| Formula | Symmetry | Theory | Remark | E_f [eV per atom] | lab value |
|---|---|---|---|---|---|
| BiTe | Fm-3m | DFT-r2SCAN | - | -0.05 | BiTe (P-3m1): formation enthalpy = -34 kJ/mol (298 K, EMF of concentration cells) |
| TaNiP | Pnma | BEEF-vdW | doubtful: it includes the strain energy of another functional's geometry | -0.73 | - |
| Cr2Fe3Ni4 | C2/m | DFT-r2SCAN | doubtful: it includes the strain energy of another functional's geometry | 0.08 | - |
| FrKMnF5 | Pmmm | DFT-r2SCAN | - | -3.01 | - |